DFT results

Crystal; Space group; System; Theory; Remark; Result; measured
GaRu2Sc; #123; (221) facet; r²SCAN; -; surface energy 2.08 J/m²; -
Sr2MgO2Te; P4/mmm; -; HSE; -; "calculated least direct gap 2.49 eV; calculated band gap with spin-orbit coupling 2.21 eV"; -
zinc-blende AlP; #216; -; G0W0 with the Wannier-Mott model (from r²SCAN); estimated for the indirect exciton, with the direct one at 4.43 eV, and with the binding by the Wannier-Mott model; calculated optical gap by G0W0 and the Bethe-Salpeter equation 2.62 eV; band gap 2.42 eV (cubic)
SnCa7Te8F48; #160; -; r²SCAN0; -; net magnetic moment 0.00 μB per atom; -
Ba5Nb2O11; #63; -; HSE; -; calculated band gap 4.11 eV; -
SnMgAgNaO4; #14; palladium incorporated on the silver sublattice (Pd_Ag); r²SCAN+rVV10, against HSE06's band edges; -; "defect's donor level, below the conduction-band bottom 1.93 eV; defect's acceptor level, above the valence-band top 1.97 eV; defect's deepest level, from the nearer band edge 0.87 eV; peak energy of the acceptor's emission 1.65 eV; defect's classical barrier to capture 2.48 eV"; -
In15Ag48P; #187; -; r²SCAN; -; net magnetic moment 0.00 μB per atom; -
Be6Zn3SeS8; #44; -; r²SCAN+rVV10; -; volume 16.2 Å³ per atom; -
Ni4GdSi; #65; -; GGA-PBEsol; -; bulk modulus 169 GPa; -
chalcopyrite Ga0.5Al0.5As; #122; -; r²SCAN; -; volume 22.8 Å³ per atom; -
orthorhombic ZnGeN2; -; -; r²SCAN; -; volume 11.4 Å³ per atom; volume 11.40 Å³/atom (diffraction)
HfPt5Sn; P4/mmm; -; DFT-LDA; -; formation energy -0.82 eV per atom; -
Ta3CsTe3; #176; -; r²SCAN+rVV10; -; formation energy -0.50 eV per atom; -
Li2TlCa4InO8; P2; (20-1) surface; band alignment in G0W0 (on r²SCAN's bands); a learned potential puts a cut that couldn't be used 0.39 J/m² lower; "ionisation energy by G0W0 6.51 eV; electron affinity by G0W0 2.74 eV; barrier for holes from rutile TiO2 by G0W0 -1.66 eV; limiting barrier from rutile TiO2 by G0W0 -1.66 eV; barrier for electrons from rutile TiO2 by G0W0 at the most stable face 2.05 eV"; -
Al2BeSiN4; #31; neutral nitrogen vacancy defect (Vac_N); r²SCAN; -; change of the net moment by a vacancy 1 μB; -
AgPt3O4; Pm-3n; (100) surface; RPBE; -; "adsorption energy of O by RPBE 1.45 eV; adsorption energy of OOH by RPBE 3.92 eV; adsorption energy of O less that of OOH by RPBE -2.47 eV"; -
SnTi3O; #221; -; r²SCAN+rVV10; -; net magnetic moment 0.64 μB per atom; -
Al3CuO6; #33; -; r²SCAN; -; volume 9.2 Å³ per atom; -
Ge2WO2F6; #7; (11-2) facet; r²SCAN+rVV10; perhaps lowered by a distortion; surface energy 0.30 J/m²; -
Fe2Mn2Sr6O13; #65; -; r²SCAN; -; "largest atomic moment 3.56 μB; magnetisation 0.00 T; lead of parallel spins over the best other order -12 meV per magnetic atom"; -
KBa4Sr3Bi3Te3; P21/m; (101) surface; r²SCAN+rVV10; -; surface energy 0.48 J/m²; -
cubic TiPbO3; -; (100) facet; r²SCAN; -; ionization potential 5.61 eV; TiPbO3 (P4mm): ionisation energy 6.9 eV (valence band maximum relative to vacuum)
CdNa2GeS4; #82; -; r²SCAN+rVV10; -; net magnetic moment 0.00 μB per atom; -
NiK2P2; #63; -; r²SCAN; -; formation energy -0.58 eV per atom; -
PtTa2S6; #164; -; r²SCAN; -; volume 20.8 Å³ per atom; -
Al16GaAg15Te8S24; #1; -; r²SCANh; -; volume 23.4 Å³ per atom; -
Mg34SiTe36; Pm; -; r²SCAN+rVV10; -; volume 33.4 Å³ per atom; -
Ga11AgO12F12; #5; -; r²SCAN; -; volume 10.9 Å³ per atom; -
MgCu2GeO4; #7; -; r²SCAN; -; "shear modulus 29 GPa; Young's modulus 79 GPa"; -
Cd2GeAs4; #62; -; HSE; -; calculated least direct gap 0.92 eV; -
ordered Cd0.5Zn0.5In2Se2S2; #81; -; r²SCAN; -; electronic permittivity by r2SCAN 6.16; -
Sn9Au8OsMg7Y2; #44; -; GGA-PBEsol; -; "density 8.67 g/cm³; states at Fermi level 0.46 per eV per atom"; -